{"formula": "GeSc2Te4 (100) surface", "sg": "I-4m2", "case": "film 5.8 angstroms in thickness", "xc": "PBEsol", "E_vac − E_CBM [eV]": 4.28}
{"formula": "Ag2AlF5", "sg": "P4/mmm", "xc": "PET-MAD-S 1.6 (machine-learned potential)", "formation energy from the elements [eV/atom]": -2.49}
{"formula": "HfZr3Mn8", "sg": "P3m1", "xc": "PET-OMat-S (machine-learned potential)", "V/N [Å³ per atom]": 14.3}
{"formula": "ScAl2InO6", "sg": "R3", "xc": "LDA", "remark": "doubtful: it includes the strain energy of another functional's geometry", "mixing energy relative to ScAl3O6 and ScIn3O6 in the R3 structure [meV atom⁻¹]": 43.05}
{"formula": "ScTe", "sg": "P63/mmc", "xc": "LDA", "electronic DOS in a window of about ±0.4 eV centered on the Fermi energy [states/eV per atom]": 0.548}
{"formula": "In2GaAlP4", "sg": "P3m1", "case": "neutral aluminum-on-phosphorus antisite defect (AlP) (next to 1 Al and 3 In), 32-atom supercell, referenced to the pure elements", "xc": "PET-OMat-S (machine-learned potential)", "formation energy [eV]": 2.76}
{"formula": "InGa2P2As", "sg": "Cm", "case": "neutral arsenic vacancy (VAs), 36 atoms per supercell", "xc": "HSE06", "calculated HOMO-LUMO gap [eV]": 0.000}
{"formula": "gamma-triphosphorus pentanitride", "case": "oxygen on the nitrogen site (ON) (site 3 of 3), site fraction 1/20", "xc": "PBE", "calculated maximum bandgap in the neighbourhood of the Fermi energy [eV]": 2.188, "calculated HOMO-LUMO gap [eV]": 0.000, "measured": "P3N5 (amorphous): optical gap = 5.1 eV (film, approximate value)"}
{"formula": "Ni2SbPS6", "sg": "P31m", "case": "sheet, 2 layers", "xc": "LDA", "total magnetic moment per atom [μB/atom]": 0.00}
{"formula": "Ag2GaAlO4", "sg": "P-3m1", "xc": "PBE", "remark": "without LO-TO splitting", "highest-frequency Γ mode without LO–TO splitting [cm⁻¹]": 696}
{"formula": "FeNi4", "sg": "C2/m", "case": "Co substituting for Ni, 1 in 24", "xc": "r2SCAN", "remark": "doubtful: it includes the strain energy of another functional's geometry", "substitution energy [eV]": 0.01}
{"formula": "FeCoPt (100) surface", "sg": "Imm2", "case": "film 6.6 angstroms in thickness", "xc": "PBEsol", "surface formation energy [J/m2]": 2.45}
{"formula": "InOBr", "sg": "Pmmn", "case": "sheet, 2 layers", "xc": "HSE06@PBE", "ionisation energy [eV]": 7.96}
{"formula": "t-hafnium oxide (100) surface", "case": "film 3.6 angstroms in thickness", "xc": "rev-vdW-DF2", "calculated E_gap [eV]": 3.82, "measured": "HfO2 (phase not stated): band gap = 6.0 eV (gate oxide)"}
{"formula": "La3ScGe3", "sg": "P-6m2", "case": "(11-20) surface, 11.7 Å film", "xc": "PW91", "remark": "doubtful: it includes the strain energy of another functional's geometry", "surface formation energy [J/m2]": 0.91}
{"formula": "zinc-blende aluminum antimonide (110) surface", "case": "film 13.1 angstroms in thickness", "xc": "HSE06", "ionisation energy [eV]": 5.26, "measured": "ionisation energy = 5.22 eV ((110) face)"}
{"formula": "W3MoS4Te4", "sg": "Pm", "case": "arsenic on the sulfur site (AsS) (site 2 of 4), site fraction 1/8", "xc": "r2SCAN+D3(BJ)", "substitution energy [eV]": 1.51}
{"formula": "Si2CGe", "sg": "P3m1", "case": "neutral germanium-on-silicon antisite defect (GeSi) (4-fold site), 36-atom supercell, referenced to the pure elements", "xc": "PET-MAD-S 1.6 (machine-learned potential)", "formation energy [eV]": 0.56}
{"formula": "simple cubic selenium", "xc": "LDA", "B_0 [GPa]": 87, "measured": "Se (hexagonal, P3121): bulk modulus = 9.1 GPa (298 K)"}
{"formula": "alpha-lithium nitride (10-10) surface", "case": "film 18.8 angstroms in thickness", "xc": "r2SCAN", "remark": "doubtful: the cell may not be fully relaxed", "ionisation energy [eV]": 2.78}
{"formula": "HfSSe", "sg": "P2_1/m", "case": "sheet, number of layers: 1", "xc": "r2SCAN", "remark": "doubtful: it includes the strain energy of another functional's geometry", "formation energy from the elements [eV/atom]": -1.68}
{"formula": "Ag2Ni2Cd3Sn3", "sg": "Pm", "xc": "MACE-MPA-0 (machine-learned potential)", "Voigt–Reuss–Hill shear modulus [GPa]": 20.14, "Young's modulus (Voigt–Reuss–Hill average) [GPa]": 54.78, "Γ-point frequency of the computational cell's topmost phonon branch [cm⁻¹]": 176.8, "VRH Poisson's ratio": 0.360, "polycrystalline P-wave velocity [km s⁻¹]": 3.335, "v_t (polycrystal) [km s⁻¹]": 1.559}
{"formula": "Mg3CdZn2O6", "sg": "P3m1", "xc": "PBE+D3(BJ)", "hole conductivity effective mass (directional harmonic mean) [m₀]": 1.123}
{"formula": "GeSi7", "sg": "P2_1/m", "case": "gallium on the silicon site (GaSi) (site 4 of 7), site fraction 1/28", "xc": "LDA", "substitution energy [eV]": 0.62}
{"formula": "In2Ga2AlAs5", "sg": "R3m", "case": "neutral As-on-Ga antisite (site 2 of 2), 40-atom cell, from the pure elements", "xc": "PBE", "remark": "doubtful", "formation energy [eV]": 1.59}
{"formula": "TiNbSi4", "sg": "Amm2", "xc": "PBEsol", "electronic DOS in a window of about ±0.4 eV centered on the Fermi energy [states/eV per atom]": 0.398}
{"formula": "Na5CuSb2", "sg": "R-3m", "xc": "SevenNet-0 (machine-learned potential)", "c44 [GPa]": 0.35, "Γ-point frequency of the computational cell's topmost phonon branch [cm⁻¹]": 244.6, "VRH Poisson's ratio": 0.424}
{"formula": "1T-hafnium disulfide", "sg": "P-3m1", "case": "titanium on the hafnium site (TiHf), site fraction 1/9", "xc": "r2SCAN+D3(BJ)-ATM+SOC", "remark": "doubtful: it includes the strain energy of another functional's geometry", "substitution energy [eV]": 1.07}
{"formula": "manganese telluride", "sg": "Cmcm", "case": "iodine on the tellurium site (ITe), site fraction 1/16", "xc": "r2SCAN", "remark": "doubtful: it includes the strain energy of another functional's geometry", "substitution energy [eV]": -0.25}
{"formula": "LiIO3", "sg": "P63", "case": "neutral Li vacancy, 30-atom cell, from the pure elements", "xc": "PBE+D3(BJ)", "remark": "doubtful: it includes the strain energy of another functional's geometry", "formation energy [eV]": 5.04}
{"formula": "boron subphosphide", "sg": "R-3m", "xc": "r2SCAN+D3(BJ)", "calculated maximum bandgap in the neighbourhood of the Fermi energy [eV]": 2.673, "calculated HOMO-LUMO gap [eV]": 2.673, "measured": "band gap = 3.3 eV (300 K, indirect)"}
{"formula": "cadmium thioaluminate", "sg": "I4_1/amd", "case": "indium on the aluminum site (InAl), site fraction 1/8", "xc": "PBEsol+D3(BJ)", "remark": "doubtful: it includes the strain energy of another functional's geometry", "substitution energy [eV]": 1.43}